First-principles data

DFT (r2SCAN) run on Zn3GaAlSe6 (space group R3m) finished: theoretical density = 5.074 g/cm3, average nearest-neighbor distance = 2.437 angstrom, cell length a = 3.902 angstrom, lattice parameter c = 57.09 angstrom, mean radius of the first coordination shell around the selenium site = 2.538 angstrom
DFT-PBEsol run on barium diselenide (BaSe₂) (space group #139) finished: theoretical density = 5.136 g/cm3, average nearest-neighbor distance = 2.708 angstrom, cell length a = 4.368 angstrom, lattice parameter c = 10.01 angstrom, mean radius of the first coordination shell around the selenium site = 2.405 angstrom; vs expt.: BaSe2 (ThC2 type, C2/c): density 4.94 g/cm³ (X-ray diffraction)
DFT (r2SCAN) run on ordered CuS₀.₈Te₀.₂ (space group #160) finished: theoretical density = 5.133 g/cm3, average nearest-neighbor distance = 2.259 angstrom, cell length a = 3.691 angstrom, lattice parameter c = 47.17 angstrom, avg. NN distance at the Cu site (4 neighbors) = 2.304 angstrom
DFT (r2SCAN) run on RuAuO₃ (space group #47) finished: theoretical density = 9.667 g/cm3, average nearest-neighbor distance = 1.992 angstrom, cell length a = 3.088 angstrom, b lattice parameter = 3.618 angstrom, lattice parameter c = 5.321 angstrom, avg. NN distance at the Au site (4 neighbors) = 2.228 angstrom
hybrid DFT (HSE06) run on ordered BaSi₀.₅Ge₀.₅Se₃ (space group #5) finished: theoretical density = 4.698 g/cm3, average nearest-neighbor distance = 2.492 angstrom, cell length a = 11.75 angstrom, b lattice parameter = 9.529 angstrom, lattice parameter c = 5.374 angstrom, β angle of the conventional unit cell = 94.08 degrees
DFT-PBEsol run on Fe3CuNi2Ge2 (space group Fmmm) finished: theoretical density = 9.021 g/cm3, average nearest-neighbor distance = 2.486 angstrom, cell length a = 6.851 angstrom, b lattice parameter = 7.208 angstrom, lattice parameter c = 7.361 angstrom, avg. NN distance at the Cu site (12 neighbors) = 2.525 angstrom
DFT (r2SCAN) run on ordered MgTe₀.₅Se₀.₅ (space group #123) finished: theoretical density = 4.502 g/cm3, average nearest-neighbor distance = 2.859 angstrom, average nearest-neighbor distance around Se (CN = 6) = 2.866 angstrom, average nearest-neighbor distance around Te (CN = 6) = 2.866 angstrom
DFT (r2SCAN) run on AlSb (space group F-43m), -3.6% biaxial strain in the (001) plane finished: theoretical density = 4.352 g/cm3, average nearest-neighbor distance = 2.644 angstrom, shortest bond length from Sb to its first coordination sphere = 2.644 angstrom, longest Sb bond length in the first coordination shell = 2.644 angstrom, (001) out-of-plane strain = 3.325 %; vs expt.: unstrained AlSb (F-43m): density 4218 kg/m³ (298 K)
hybrid DFT (HSE06) run on SrPbLaTaO₆ (space group #8) finished: theoretical density = 7.694 g/cm3, average nearest-neighbor distance = 2.129 angstrom, cell length a = 10.10 angstrom, b lattice parameter = 5.940 angstrom, lattice parameter c = 6.137 angstrom, β angle of the conventional unit cell = 123.6 degrees
DFT-PBEsol run on LiCaAs (space group P-6m2) finished: theoretical density = 3.218 g/cm3, average nearest-neighbor distance = 2.690 angstrom, cell length a = 4.239 angstrom, lattice parameter c = 4.043 angstrom, avg. NN distance at the Ca site (12 neighbors) = 3.174 angstrom
DFT (r2SCAN) run on Ir₄Mg₄AlB (space group #12) finished: theoretical density = 9.569 g/cm3, average nearest-neighbor distance = 2.356 angstrom, cell length a = 6.563 angstrom, b lattice parameter = 8.134 angstrom, lattice parameter c = 6.550 angstrom, β angle of the conventional unit cell = 116.2 degrees
DFT (r2SCAN) run on TaIr7 (space group Fm-3m) finished: theoretical density = 21.82 g/cm3, average nearest-neighbor distance = 2.738 angstrom, cell length a = 7.745 angstrom, avg. NN distance at the Ta site (12 neighbors) = 2.738 angstrom
DFT (r2SCAN) run on NaLiSe (space group #216) finished: theoretical density = 2.711 g/cm3, average nearest-neighbor distance = 2.788 angstrom, cell length a = 6.438 angstrom, avg. NN distance at the Li site (4 neighbors) = 2.788 angstrom
DFT-PBEsol run on ScGa2AlN4 (space group P2/m) finished: theoretical density = 5.774 g/cm3, average nearest-neighbor distance = 2.090 angstrom, cell length a = 5.162 angstrom, b lattice parameter = 3.030 angstrom, lattice parameter c = 5.210 angstrom, β angle of the conventional unit cell = 109.3 degrees
DFT (r2SCAN) run on ordered Cd₀.₅Zn₀.₅Sn₀.₅Ge₀.₅Se₂ (space group #6) finished: theoretical density = 5.332 g/cm3, average nearest-neighbor distance = 2.538 angstrom, cell length a = 5.625 angstrom, b lattice parameter = 4.065 angstrom, lattice parameter c = 9.653 angstrom, β angle of the conventional unit cell = 104.8 degrees
DFT (r2SCAN) run on NaIrF6 (space group R-3) finished: theoretical density = 4.739 g/cm3, average nearest-neighbor distance = 1.938 angstrom
DFT (r2SCAN) run on aluminium diboride (AlB₂) (space group #191) finished: theoretical density = 3.183 g/cm3, average nearest-neighbor distance = 1.945 angstrom, cell length a = 2.995 angstrom, lattice parameter c = 3.263 angstrom, average nearest-neighbor distance around Al (CN = 12) = 2.378 angstrom; vs expt.: density 3.19 g/cm³ (298 K), a = 3, c = 3.24 Å (hexagonal)
DFT (r2SCAN) run on ordered SrZn₀.₅Cd₁.₅PbSi (space group #5) finished: theoretical density = 6.826 g/cm3, average nearest-neighbor distance = 2.820 angstrom, cell length a = 6.414 angstrom, b lattice parameter = 12.43 angstrom, lattice parameter c = 6.398 angstrom, β angle of the conventional unit cell = 90.25 degrees
DFT (r2SCAN) run on B2 YCd finished: theoretical density = 6.405 g/cm3, average nearest-neighbor distance = 3.236 angstrom, cell length a = 3.737 angstrom, avg. NN distance at the Cd site (8 neighbors) = 3.236 angstrom; vs expt.: a = 3.719 Å (CsCl type, 298 K)
DFT (r2SCAN) run on ordered In₀.₈Al₀.₂P₀.₈Sb₀.₂ (space group #160) finished: theoretical density = 4.598 g/cm3, average nearest-neighbor distance = 2.527 angstrom, cell length a = 4.217 angstrom, lattice parameter c = 51.49 angstrom, avg. NN distance at the P site (4 neighbors) = 2.558 angstrom
DFT (r2SCAN) run on ordered Ta₀.₅Nb₀.₅WP₂ (space group #187) finished: theoretical density = 10.51 g/cm3, average nearest-neighbor distance = 2.480 angstrom, cell length a = 3.274 angstrom, lattice parameter c = 13.02 angstrom, avg. NN distance at the Nb site (6 neighbors) = 2.528 angstrom
DFT (r2SCAN) run on HgPb₂I₄ (space group #12) finished: theoretical density = 5.173 g/cm3, average nearest-neighbor distance = 3.359 angstrom, cell length a = 21.00 angstrom, b lattice parameter = 4.604 angstrom, lattice parameter c = 8.032 angstrom, β angle of the conventional unit cell = 111.8 degrees
DFT (r2SCAN) run on LiBa2AgBi2 (space group P-6m2) finished: theoretical density = 6.685 g/cm3, average nearest-neighbor distance = 3.153 angstrom, cell length a = 4.991 angstrom, lattice parameter c = 9.298 angstrom, avg. NN distance at the Bi site (3 neighbors) = 2.882 angstrom
DFT (r2SCAN) run on HfZr₂MoN₄ (space group #187) finished: theoretical density = 9.349 g/cm3, average nearest-neighbor distance = 2.226 angstrom, cell length a = 3.088 angstrom, lattice parameter c = 11.03 angstrom, avg. NN distance at the Mo site (6 neighbors) = 2.193 angstrom
rVV10 run on ZrV₂S₂Se₄ (space group #5) finished: theoretical density = 4.883 g/cm3, average nearest-neighbor distance = 2.474 angstrom, cell length a = 6.053 angstrom, b lattice parameter = 10.75 angstrom, lattice parameter c = 5.991 angstrom, β angle of the conventional unit cell = 90.69 degrees
DFT (r2SCAN) run on BeTe (space group F-43m), -1.5% uniaxial strain along [001] finished: theoretical density = 5.030 g/cm3, average nearest-neighbor distance = 2.447 angstrom, shortest bond length from Be to its first coordination sphere = 2.447 angstrom, longest Be bond length in the first coordination shell = 2.447 angstrom, strain averaged over the two transverse directions = 0.430 %; vs expt.: unstrained BeTe (zincblende, F-43m): density 5.09 g/cm³ (calculated (X-ray) density)
DFT (r2SCAN) run on HfGe₂Si₃N₈ (space group #166) finished: theoretical density = 6.368 g/cm3, average nearest-neighbor distance = 1.899 angstrom, cell length a = 5.727 angstrom, lattice parameter c = 14.32 angstrom, avg. NN distance at the Hf site (6 neighbors) = 2.092 angstrom
DFT (r2SCAN) run on BaBi2O6 (space group P-31m) finished: theoretical density = 6.853 g/cm3, average nearest-neighbor distance = 2.188 angstrom, cell length a = 5.619 angstrom, lattice parameter c = 5.772 angstrom, avg. NN distance at the Ba site (6 neighbors) = 2.728 angstrom; vs expt.: a = 5.576, c = 5.789 Å (powder XRD)
DFT (r2SCAN) run on Ti₃Ta₂Zn (space group #65) finished: theoretical density = 9.402 g/cm3, average nearest-neighbor distance = 2.811 angstrom, cell length a = 4.160 angstrom, b lattice parameter = 12.79 angstrom, lattice parameter c = 3.789 angstrom, avg. NN distance at the Ta site (14 neighbors) = 3.017 angstrom
DFT (r2SCAN) run on ordered Ba₂Mg₀.₅Zn₀.₅ (space group #123) finished: theoretical density = 3.761 g/cm3, average nearest-neighbor distance = 3.635 angstrom, cell length a = 4.248 angstrom, lattice parameter c = 15.63 angstrom, avg. NN distance at the Zn site (8 neighbors) = 3.547 angstrom
DFT (r2SCAN) run on Ti₂HfMoC₄ (space group #10) finished: theoretical density = 8.107 g/cm3, average nearest-neighbor distance = 2.181 angstrom, cell length a = 5.390 angstrom, b lattice parameter = 3.116 angstrom, lattice parameter c = 5.402 angstrom, β angle of the conventional unit cell = 109.2 degrees
DFT (r2SCAN) run on Mn₂FeSn (space group #216) finished: theoretical density = 7.883 g/cm3, average nearest-neighbor distance = 2.690 angstrom, cell length a = 6.211 angstrom, avg. NN distance at the Sn site (8 neighbors) = 2.690 angstrom